DFT results

Q: What does vdW-DF3-opt2 give for Pb2TeCl2 (R-3m) (remark: without LO-TO splitting)?
A: The ω_max(Γ) is 172 1/cm.

Task: estimate the MACE-MPA-0+D3(BJ) (machine-learned potential) result for Li2RbSb (R-3m) (remark: without LO-TO splitting).
Answer: ω_max(Γ) 400 1/cm

Q: What does EAM (force field) give for Cu2Pt (Cmcm) (remark: without LO-TO splitting)?
A: The ω_max(Γ) is 257 1/cm.

Q: What does DFT (r2SCAN) give for Zr2VAl3 (R-3m) (-1.2% uniaxial strain along [0001]) (remark: without LO-TO splitting)?
A: The ω_max(Γ) is 462 1/cm.

Task: estimate the DFT (PBEsol) result for CaCs2Cl2I2 (I4/mmm) (uniaxial strain ε = +3% along [100]) (remark: without LO-TO splitting).
Answer: ω_max(Γ) 259 1/cm

Q: What does DFT (r2SCAN) give for LaLu3N2Se2F2 (Cm) (-1% biaxial strain in the (010) plane) (remark: without LO-TO splitting)?
A: The ω_max(Γ) is 599 1/cm.

Q: What does DFT (r2SCAN) give for KSeO2F (P21/m) (remark: without LO-TO splitting)?
A: The ω_max(Γ) is 908 1/cm.

Q: What does rVV10 give for C2Cl4S2 (P21/c) (pressurized to 3 GPa) (remark: without LO-TO splitting)?
A: The ω_max(Γ) is 797 1/cm.

Task: estimate the DFT (r2SCAN) result for TiNi (P21/m) (ε = +2% along [100], all other strain components zero) (remark: without LO-TO splitting).
Answer: ω_max(Γ) 248 1/cm

Task: estimate the hybrid DFT (HSE06) result for SnCuY2 (P4/mmm) (in the Y2AgSn lattice) (remark: without LO-TO splitting).
Answer: ω_max(Γ) 180 1/cm

Task: estimate the DFT (r2SCAN) result for Te (P3121) (pressurized to 1 GPa) (remark: without LO-TO splitting).
Answer: ω_max(Γ) 138 1/cm
When Te (crystalline tellurium (helical chains), P3121) at ambient pressure is measured, the highest zone-centre phonon is 144 cm⁻¹ (Raman spectroscopy).

Task: estimate the hybrid DFT (HSE06) result for Al3WTa2 (R-3m) (remark: without LO-TO splitting).
Answer: ω_max(Γ) 572 1/cm